Simulation summary

Task: estimate the DFT (PBE) result for GeSi2O6 (C2/c).
Answer: Ge-site bond length averaged over the 6 nearest neighbours 1.938 Å

Q: What does PET-OMAD-S (machine-learned potential) give for barium orthoplumbate (Pbam)?
A: The atomic volume is 17.7 Å3/atom.
When Ba2PbO4 (I4/mmm) is measured, the volume is 17.53 Å³/atom (diffraction).

Q: What does RPBE give for GeSiC (Imm2) (-2% biaxial strain in the (001) plane)?
A: The average DOS within approximately ±0.2 eV of the Fermi level is 0.151 states/eV per atom.

Task: estimate the DFT (PBEsol) result for lacunar spinel AlMo4S8 (F-43m) (-0.75% biaxial strain in the (001) plane) (remark: doubtful: the average over energy may be far from the value at the Fermi level itself, and can even change the other way).
Answer: average DOS within approximately ±0.4 eV of the Fermi level 0.368 states/eV per atom and spin polarisation near the Fermi level -9.13 %